Simulation summary

[PBEsol] Ga2InP3 (space group P3m1) (remark: without LO-TO splitting): highest zone-center phonon = 369 cm⁻¹
[r2SCAN] PbGaSnH (space group P3m1) (remark: without LO-TO splitting): highest zone-center phonon = 1354 cm⁻¹
[PBEsol] MgAgAs-type ScAuSn, at 1.5 GPa (remark: without LO-TO splitting): highest zone-center phonon = 214 cm⁻¹
[SevenNet-0 (machine-learned potential)] LiBaAs (space group P-6m2) (remark: without LO-TO splitting): highest zone-center phonon = 301 cm⁻¹
[PBEsol] cubic HgF2 (remark: without LO-TO splitting): highest zone-center phonon = 241 cm⁻¹
[LDA] Al3PAs2 (space group I-4m2) (remark: without LO-TO splitting): highest zone-center phonon = 430 cm⁻¹
[PBEsol] YScInN3 (space group P3m1) (remark: without LO-TO splitting): highest zone-center phonon = 587 cm⁻¹
[r2SCAN] AgSn (space group P-3m1) (remark: without LO-TO splitting): highest zone-center phonon = 143 cm⁻¹
[PBEsol] LaAl2Ga2 (space group P-3m1) (remark: without LO-TO splitting): highest zone-center phonon = 279 cm⁻¹
[PBEsol] TiNbCN (space group I41md) (remark: without LO-TO splitting): highest zone-center phonon = 667 cm⁻¹
[PET-OMat-S (machine-learned potential)] TiNbN (space group P3m1) (remark: without LO-TO splitting): highest zone-center phonon = 551 cm⁻¹
[SevenNet-l3i5 (machine-learned potential)] breithauptite (NiSb) (space group P63/mmc), -1.5% uniaxial strain along [0001] (remark: without LO-TO splitting): highest zone-center phonon = 249 cm⁻¹
[optB88-vdW] LaAgAl2 (space group P4/nmm) (remark: without LO-TO splitting): highest zone-center phonon = 220 cm⁻¹
[r2SCAN] Ti2TaAl5 (space group P4/mmm) (remark: without LO-TO splitting): highest zone-center phonon = 342 cm⁻¹
[PBEsol] AlBAs2 (space group R3m) (remark: without LO-TO splitting): highest zone-center phonon = 631 cm⁻¹
[PBEsol] Rh2CuAl (space group P4/mmm) (remark: without LO-TO splitting): highest zone-center phonon = 319 cm⁻¹
[PBEsol] HfNbCN (space group P3m1) (remark: without LO-TO splitting): highest zone-center phonon = 723 cm⁻¹
[PBEsol] wurtzite MgSe (space group P63mc), +2% biaxial strain in the (0001) plane (remark: without LO-TO splitting): highest zone-center phonon = 275 cm⁻¹
[PBEsol] MgCdS2 (space group P3m1), +1.5% uniaxial strain along [0001] (remark: without LO-TO splitting): highest zone-center phonon = 326 cm⁻¹
[PBEsol] TaSb2 (space group C2/m) (remark: without LO-TO splitting): highest zone-center phonon = 230 cm⁻¹
[PBE] ScAlN2 (space group P-4m2) (remark: without LO-TO splitting): highest zone-center phonon = 643 cm⁻¹
[PBEsol] C (space group Fd-3m), at 3 GPa (remark: without LO-TO splitting): highest zone-center phonon = 1315 cm⁻¹; vs observed: C (diamond, Fd-3m) at ambient pressure: highest zone-centre phonon = 1332 cm⁻¹ (single crystal, Raman)
[PET-OMat-S (machine-learned potential)] Nb3CN2 (space group I4/mmm) (remark: without LO-TO splitting): highest zone-center phonon = 659 cm⁻¹
[PBEsol] rhombohedral KNbO3 (space group R3m), at 6 GPa (remark: without LO-TO splitting): highest zone-center phonon = 571 cm⁻¹; vs observed: KNbO3 (R3m) at ambient pressure: highest zone-centre phonon = 600 cm⁻¹ (A1(TO) frequency)
[PBEsol] NbRu2Ta (space group Fm-3m) (remark: without LO-TO splitting): highest zone-center phonon = 150 cm⁻¹
[vdW-DF2] ScInN2 (space group R-3m) (remark: without LO-TO splitting): highest zone-center phonon = 526 cm⁻¹
[PBEsol] Ba2CuO2Br (space group R-3m) (remark: without LO-TO splitting): highest zone-center phonon = 644 cm⁻¹
[PBEsol] rock salt ScSe (space group Fm-3m) (remark: without LO-TO splitting): highest zone-center phonon = 246 cm⁻¹
[PBEsol] Pd3Lu (space group Pm-3m) (remark: without LO-TO splitting): highest zone-center phonon = 183 cm⁻¹
[PBEsol] rock-salt TaC (space group Fm-3m) (remark: without LO-TO splitting): highest zone-center phonon = 563 cm⁻¹
[PBEsol] KI (space group Fm-3m) (remark: without LO-TO splitting): highest zone-center phonon = 99 cm⁻¹; vs observed: KI (Fm-3m): highest zone-centre phonon = 101 cm⁻¹ (film, far-infrared transmission)
[PBEsol] hcp Cd (remark: without LO-TO splitting): highest zone-center phonon = 118 cm⁻¹